Calculated properties

Q: What does PBEsol give for Ti3AlC (Pm-3m) (-1.2% biaxial strain in the (001) plane) (remark: without LO-TO splitting)?
A: The highest zone-center phonon frequency is 746 cm⁻¹.

Q: What does optB88-vdW give for Cr3Si (trichromium silicide) (Fm-3m) (remark: doubtful; without LO-TO splitting)?
A: The highest zone-center phonon frequency is 368 cm⁻¹.

Q: What does r2SCAN give for AgRhS4Sn (Imma) (remark: without LO-TO splitting)?
A: The highest zone-center phonon frequency is 381 cm⁻¹.

Q: What does r2SCAN+D3(BJ)-ATM give for ClF6Rb (R-3m) (at the lattice parameters of RbBrF6) (remark: without LO-TO splitting)?
A: The highest zone-center phonon frequency is 584 cm⁻¹.

Q: What does r2SCAN+D3(BJ) give for C4N6 (Cmce) (at 2 GPa) (remark: without LO-TO splitting)?
A: The highest zone-center phonon frequency is 2354 cm⁻¹.

Task: estimate the HSE06 result for CoRu3 (C2/m) (remark: without LO-TO splitting).
Answer: highest zone-center phonon frequency 251 cm⁻¹

Q: What does r2SCAN give for HMgRaSb (P3m1) (remark: without LO-TO splitting)?
A: The highest zone-center phonon frequency is 1057 cm⁻¹.

Task: estimate the GFN1-xTB (tight binding) result for ordered PbSe0.5Te0.5 (Pmm2) (+2.4% [010] uniaxial strain) (remark: without LO-TO splitting).
Answer: highest zone-center phonon frequency 139 cm⁻¹

Q: What does EAM (force field) give for AgAl5 (P2/m) (remark: without LO-TO splitting)?
A: The highest zone-center phonon frequency is 284 cm⁻¹.

Q: What does PBEsol give for CdKRbSe4Zn2 (Cm) (remark: without LO-TO splitting)?
A: The highest zone-center phonon frequency is 230 cm⁻¹.

Q: What does MACE-MPA-0 (machine-learned potential) give for Cu3N (Pm-3m) (+3% uniaxial strain along [111], other dimensions held) (remark: without LO-TO splitting)?
A: The highest zone-center phonon frequency is 566 cm⁻¹.
As measured, Cu3N (cubic anti-ReO3, Pm-3m) has a highest zone-centre phonon of 629.1 cm⁻¹ (film, FTIR reflectivity and transmissivity).

Task: estimate the r2SCAN result for rock salt magnesium selenide (-2.25% [111] uniaxial strain) (remark: without LO-TO splitting).
Answer: highest zone-center phonon frequency 191 cm⁻¹

Task: estimate the PBEsol result for Tl2CdZnF6 (P4/mmm) (at 6 GPa) (remark: without LO-TO splitting).
Answer: highest zone-center phonon frequency 563 cm⁻¹

Task: estimate the PET-OMAD-S (machine-learned potential) result for OScY3 (Pm-3m) (remark: without LO-TO splitting).
Answer: highest zone-center phonon frequency 357 cm⁻¹

Q: What does PET-MAD-S 1.6 (machine-learned potential) give for C2SiSnV4 (P-6m2) (at the lattice parameters of V4GaSnC2) (remark: without LO-TO splitting)?
A: The highest zone-center phonon frequency is 624 cm⁻¹.

Q: What does MACE-MPA-0 (machine-learned potential) give for CoCuGaZn (F-43m) (remark: without LO-TO splitting)?
A: The highest zone-center phonon frequency is 193 cm⁻¹.